Calculated properties

1. ZnSiO3 in Cm, neutral Si vacancy (5-fold site), 30-atom cell: PBEsol average outward relaxation of the first-neighbor shell around the defect 0.255 Å, maximum displacement of a host atom from its unrelaxed position 0.427 Å
2. Fe3Co2Ni3 in Pm: PBEsol ρ_calc 8.994 g/cm3, mean nearest-neighbour distance 2.437 Å, unit cell dimension a 4.915 Å, cell length b 4.037 Å, cell parameter along the c axis 4.929 Å, lattice parameter β (conventional cell) 119.4 °
3. Al2 As4 In3 Sb1(010) slab in Cm, 4.3 Å thick: PBEsol surface energy γ 0.5 J m⁻²
4. Hf1 N4 Ti1 Zr2 in P4/mmm, neutral missing hafnium atom (v_{Hf}), 32-atom supercell, referenced to the pure elements: PET-OMAD-S (machine-learned potential) E_form 3.4 eV
5. Al1 B1 N2(010) slab in Cm, 8.2 Å thick: PBEsol calculated bandgap energy 2.1 eV
6. epsilon-InSe in P-6m2: PBE+D3(BJ) unit cell dimension a 4.037 Å, cell parameter along the c axis 16.62 Å, ρ_calc 5.487 g/cm3, mean nearest-neighbour distance 2.662 Å, average layer-to-layer distance 8.309 Å; vs lab value: a = 4.005, c = 16.64 Å (X-ray diffraction); InSe (phase not stated): density 5560 kg/m³
7. hcp Ni in P6_3/mmc: WC DOS within ~0.2 eV of E_F 2.067 states/eV per atom, spin polarization near the Fermi level -82.95 %, maximum site-projected spin moment 0.667 μ_B; vs lab value: Ni (Fm-3m): ordered moment 0.62 μB (for Ni, neutron scattering)
8. Mo2 S6 W1 in Cm, nanosheet, 2 monolayers: PBE+D3(BJ) (remark: doubtful) electron affinity (EA) 4.1 eV
9. InGaZnO4 in R3m: TPSS calculated minimum direct band gap 1.307 eV; vs lab value: InGaZnO4 (R-3m): band gap 3.27 eV (powder, optical gap)
10. Hg2 K1(100) slab in Imma, 5.1 Å thick: r2SCAN (remark: doubtful) DOS within ~0.2 eV of E_F 0.420 states/eV per atom
11. C3 N5 Zr8 in P1, neutral missing nitrogen atom (v_{N}) (site 5 of 5), 32-atom supercell, referenced to the pure elements: PBEsol E_form 3.3 eV
12. B1 N1 in Fmm2, neutral missing nitrogen atom (v_{N}), 24-site supercell: rev-vdW-DF2 average outward relaxation of the first-neighbor shell around the defect -0.094 Å, maximum displacement of a host atom from its unrelaxed position 0.113 Å